{"formula": "NbVO5", "sg": "I-4", "xc": "r²SCAN", "V/N [Å^3/atom]": 14.3}
{"formula": "Ni2Pd16B3", "sg": "C2/m, no. 12", "case": "double counting: fixed, bands: pbesol, kelvin: 600", "xc": "PBEsol+DMFT at 600 K with a fixed double counting, paramagnetic", "DMFT mass enhancement": 2.44, "Sommerfeld coefficient γ per formula unit from DMFT [mJ/(mol K²)]": 58.0, "largest persistent on-site moment along one axis in the paramagnetic DMFT solution [μ_B]": 0.60, "largest DMFT instantaneous local moment m_inst along the spin quantisation axis [μ_B]": 1.07}
{"formula": "Ag2Zn2SiO5", "sg": "P1", "xc": "r²SCAN", "V/N [Å^3/atom]": 13.8}
{"formula": "In3WN5", "sg": "I-42d", "xc": "r²SCAN", "crystallographic density Dx [g/cm3]": 6.84, "decomposition energy (negative if stable) [meV per atom]": 121, "cohesive energy (E_coh) [eV/atom]": 4.45}
{"formula": "Sc2Mn3Co", "sg": "P63/mmc, no. 194", "case": "double counting: fixed, bands: pbesol, kelvin: 600", "xc": "PBEsol+DMFT at 600 K with a fixed double counting, paramagnetic", "PM-state E_gap (DMFT) [eV]": 0.0, "DMFT mass enhancement": 1.45, "Sommerfeld coefficient γ per formula unit from DMFT [mJ/(mol K²)]": 17.8, "largest persistent on-site moment along one axis in the paramagnetic DMFT solution [μ_B]": 0.46, "largest DMFT instantaneous local moment m_inst along the spin quantisation axis [μ_B]": 2.07}
{"formula": "NaAsN2", "sg": "I-42d", "xc": "AFQMC on cohesion (with the RPA's size correction)", "E_coh (AFQMC) [eV/atom]": 3.59, "fraction of the cohesive energy due to electron correlation [%]": 62}
{"formula": "V5MoO12", "sg": "I41md, no. 109", "xc": "r2SCAN+U", "crystallographic density Dx [g/cm3]": 4.95, "decomposition energy (negative if stable) [meV per atom]": 13, "N(EF) [per eV per atom]": 0.22}
{"formula": "CoTi2WN5", "sg": "Cmme", "xc": "r²SCAN", "remark": "the magnetic order is undecided", "largest site-resolved magnetic moment [μ_B]": 1.83, "volume magnetization μ0M [T]": 0.21, "absolute spin polarisation at the Fermi level [%]": 42, "E(lowest non-FM order) − E(FM) [meV per magnetic atom]": 2}
{"formula": "AuSbO2", "sg": "Cmcm", "xc": "r2SCAN+rVV10", "V/N [Å^3/atom]": 15.2}
{"formula": "MgMo2O7(11-2) slab", "sg": "P21/c, no. 14", "xc": "r2SCAN+rVV10", "remark": "perhaps lowered by a distortion", "surface energy σ [J m-2]": 0.46}
{"formula": "BaMgS2", "sg": "Pnma, no. 62", "xc": "r2SCAN+rVV10", "K0 [GPa]": 54}
{"formula": "Co9Au6O20", "sg": "R-3m, no. 166", "xc": "r2SCAN+U", "largest site-resolved magnetic moment [μ_B]": 2.58, "volume magnetization μ0M [T]": 0.47, "absolute spin polarisation at the Fermi level [%]": 99, "E(lowest non-FM order) − E(FM) [meV per magnetic atom]": 209.9}
{"formula": "Fe3GaSb2", "sg": "P6/mmm, no. 191", "xc": "r²SCAN", "V/N [Å^3/atom]": 17.7}
{"formula": "Zr7N8", "sg": "P-1, no. 2", "xc": "r²SCAN", "K0 [GPa]": 234}
{"formula": "GeV2S7", "sg": "P1, no. 1", "xc": "r2SCAN+rVV10", "calculated Eg (direct) [eV]": 0.84}
{"formula": "MnAl5", "sg": "P-62m, no. 189", "xc": "r²SCAN", "V/N [Å^3/atom]": 14.9}
{"formula": "C-type GaP3O9", "sg": "Cc", "xc": "r²SCAN", "V/N [Å^3/atom]": 11.8}
{"formula": "Zn2GaO3(NO3)", "sg": "P-1, no. 2", "xc": "r2SCAN+rVV10", "crystallographic density Dx [g/cm3]": 4.58, "cohesive energy (E_coh) [eV/atom]": 4.10}
{"formula": "Bi2ZnZrO6", "sg": "P21, no. 4", "xc": "r²SCAN", "ΔEf [eV/atom]": -2.01}
{"formula": "KAlGe", "sg": "Pnma, no. 62", "xc": "HSEsol", "calculated Eg (direct) [eV]": 0.75, "calculated fundamental gap including spin–orbit effects [eV]": 0.39, "crystallographic density Dx [g/cm3]": 3.41, "decomposition energy (negative if stable) [meV per atom]": 89}
{"formula": "Fr3RaPt2PbSb3", "sg": "Pm", "xc": "r2SCAN+rVV10", "net magnetic moment μ [μB per atom]": 0.00}
{"formula": "Ba2Mn2Ni5ZnGe2As2", "sg": "I4/mmm, no. 139", "xc": "r²SCAN", "ΔEf [eV/atom]": -0.53}
{"formula": "WOI2", "sg": "Cmce, no. 64", "xc": "r2SCAN+rVV10", "calculated Eg (direct) [eV]": 1.62}
{"formula": "HfSn3", "sg": "Cmmm, no. 65", "xc": "r²SCAN", "V/N [Å^3/atom]": 26.4}
{"formula": "Ga2Si2O7", "sg": "P-1, no. 2", "xc": "r²SCAN", "K0 [GPa]": 137}
{"formula": "ZnAl2Se4", "sg": "I41/a", "experimental value": "ZnAl2Se4 (I-4): band gap = 3.52 eV (13 K, optical energy gap)", "xc": "r²SCAN", "calculated Eg (direct) [eV]": 3.63}
{"formula": "Cr4Sb2P3", "sg": "C2/m", "xc": "r2SCAN+rVV10", "calculated band gap [eV]": 0.00}
{"formula": "Ti2Nb7MoTe12S4(0001) slab", "sg": "P-6m2, no. 187", "xc": "r²SCAN", "surface energy σ [J m-2]": 0.50}
{"formula": "VPdCuP2", "sg": "Pnma, no. 62", "xc": "r2SCAN+rVV10", "crystallographic density Dx [g/cm3]": 6.96, "decomposition energy (negative if stable) [meV per atom]": 33, "cohesive energy (E_coh) [eV/atom]": 4.66, "N(EF) [per eV per atom]": 0.43}
{"formula": "Mg3IrO6", "sg": "R-3, no. 148", "xc": "HSE", "calculated Eg (direct) [eV]": 2.00, "crystallographic density Dx [g/cm3]": 5.56}
{"formula": "Mn2CoB4", "sg": "Pmmm, no. 47", "xc": "r²SCAN", "net magnetic moment μ [μB per atom]": 0.00}
{"formula": "Co3Fe7SbO16", "sg": "P63mc, no. 186", "xc": "r2SCAN+U", "shear modulus of elasticity [GPa]": 74, "Young modulus [GPa]": 194}